At the SevenNet-l3i5 (machine-learned potential) level, ordered LaP₀.₂₅Sb₀.₅As₀.₂₅ (No. 65) shows a mean atomic volume of 32.0 Å^3/atom.

At the PET-MAD-S 1.6 (machine-learned potential) level, B5As3Sb2 (C2) shows a mean atomic volume of 15.3 Å^3/atom.

At the DFT-r2SCAN level, AuIr₂Lu₃Mg₃ (No. 189) shows a mean atomic volume of 20.1 Å^3/atom.

According to DFT-HSE06, CsRbAs3 (Fmmm) has a mean atomic volume of 38.9 Å^3/atom.

According to DFT-HSE06, Ga₂S₂Te (No. 109) has a mean atomic volume of 26.2 Å^3/atom.

According to DFT-r2SCAN, Ag₃CuTh₄As₄O₄ (No. 121) has a mean atomic volume of 17.9 Å^3/atom.

According to MACE-MPA-0 (machine-learned potential), Sn₃Pb₃SeTe₅ (No. 10) has a mean atomic volume of 33.3 Å^3/atom.

At the PET-MAD-S 1.6 (machine-learned potential) level, SnPd₆Ca₂ (No. 164) shows a mean atomic volume of 19.0 Å^3/atom.

According to DFT-r2SCAN, ordered Cd₀.₂Zn₀.₈Se₀.₃S₀.₅Te₀.₂ (No. 5) has a mean atomic volume of 23.3 Å^3/atom.

According to rVV10, SnNbTe₂SSe (No. 6) has a mean atomic volume of 28.6 Å^3/atom.

According to PET-OMat-S+D3(BJ) (machine-learned potential), InSbS (No. 12) has a mean atomic volume of 28.1 Å^3/atom.

According to DFT-r2SCAN, tetragonal RuNb has a mean atomic volume of 15.8 Å^3/atom. When it is measured, the volume is 15.21 Å³/atom (diffraction).

At the DFT-HSE06 level, Cu2HgSiS2Te2 (P1) shows a mean atomic volume of 23.5 Å^3/atom.

At the PET-MAD-S 1.6 (machine-learned potential) level, MgTi2CuZn2CdSi2 (Amm2) shows a mean atomic volume of 15.7 Å^3/atom.

At the DFT-PBEsol level, ordered Hf₀.₂₅Ti₀.₇₅TaSi (No. 38) shows a mean atomic volume of 16.5 Å^3/atom.

At the DFT-PBEsol level, MgSr₂Sb₂ (No. 36) shows a mean atomic volume of 33.1 Å^3/atom.